Computed values

Within r2SCAN+rVV10, RaBaPb (Pm) is found to have a bulk modulus of 20 GPa.

Within r2SCAN+rVV10, Gd2Cl3 (C2/m) is found to have a bulk modulus of 33 GPa.

CaSnO2(OH)2 (P21/c) was studied in r2SCAN+rVV10, where its bulk modulus equals 132 GPa.

YFeNiGeSi (Imm2) was studied in r2SCAN, where its bulk modulus equals 122 GPa.

LiNb3Br4 (P-1, triclinic) was studied in r2SCAN, where its bulk modulus equals 34 GPa.

Within PBE, CaMn2B6 (Immm, orthorhombic) is found to have a bulk modulus of 191 GPa.

Within r2SCAN+rVV10, KVO3 (Pbcm) is found to have a bulk modulus of 37 GPa. Measurements on it find a bulk modulus of 84.7 GPa (single crystal, linear P-V fit, diamond-anvil single-crystal XRD).

CrTaO4 (P2/c, monoclinic) was studied in r2SCAN, where its bulk modulus equals 225 GPa. As measured, CrTaO4 (alloy, P42/mnm) has a bulk modulus of 181 GPa.

Sc2W3Ir3 (P4/mmm, tetragonal) was studied in r2SCAN, where its bulk modulus equals 221 GPa.

Within r2SCAN, GdLuSc2Al4 (P4/mmm) is found to have a bulk modulus of 73 GPa.

Within r2SCAN+rVV10, AcRhTe (P213, cubic) is found to have a bulk modulus of 80 GPa.

MgAl2Se4 (Fd-3m, cubic) was studied in r2SCAN, where its bulk modulus equals 70 GPa.

HfCo3B (Pm-3m) was studied in r2SCAN, where its bulk modulus equals 205 GPa.

Within r2SCAN, VBe2 (Fd-3m) is found to have a bulk modulus of 161 GPa.

Within r2SCAN, ScFeGa5 (P4/mmm) is found to have a bulk modulus of 92 GPa.

Within r2SCAN, Cu3Ru4O12 (Im-3, cubic) (no spin) is found to have a bulk modulus of 255 GPa.

Within r2SCAN, SnAs2 (P-3m1, trigonal) is found to have a bulk modulus of 75 GPa.

LaCoGe3 (I4mm, tetragonal) was studied in r2SCAN, where its bulk modulus equals 103 GPa.

Within PBE, Ruddlesden-Popper Sr3Mn2O7 is found to have a bulk modulus of 137 GPa.

Within r2SCAN+rVV10, MgAu2O6 (P-31m, trigonal) is found to have a bulk modulus of 65 GPa.

Within r2SCAN, Sr2InSbO6 (P21/c) is found to have a bulk modulus of 153 GPa.

Within PBE, TiP (P63/mmc) is found to have a bulk modulus of 139 GPa.

natroxalate (Na2C2O4) was studied in r2SCAN+rVV10, where its bulk modulus equals 47 GPa.

Zr3O (R-3c, rhombohedral) was studied in PBE, where its bulk modulus equals 133 GPa.

Within r2SCAN, orthorhombic RuB2 is found to have a bulk modulus of 298 GPa. Experimentally, it has a bulk modulus of 281 GPa (X-ray diffraction under pressure).

Yb2OsRh3B4 (C2, monoclinic) (no spin) was studied in r2SCAN, where its bulk modulus equals 175 GPa.

Within r2SCAN, V2BeB6 (P6/mmm, hexagonal) is found to have a bulk modulus of 261 GPa.

Within r2SCAN, La2AsTe (I41/amd, tetragonal) is found to have a bulk modulus of 63 GPa.

Within PBE, Pt8B7 (Cm) is found to have a bulk modulus of 191 GPa.

Within r2SCAN+rVV10, TlAsTe2 (R-3m, rhombohedral) is found to have a bulk modulus of 39 GPa.

NaLi2NbO4 (Pc, monoclinic) (no spin) was studied in r2SCAN, where its bulk modulus equals 55 GPa.

Within r2SCAN, Li4FeN2 (Immm, orthorhombic) is found to have a bulk modulus of 51 GPa.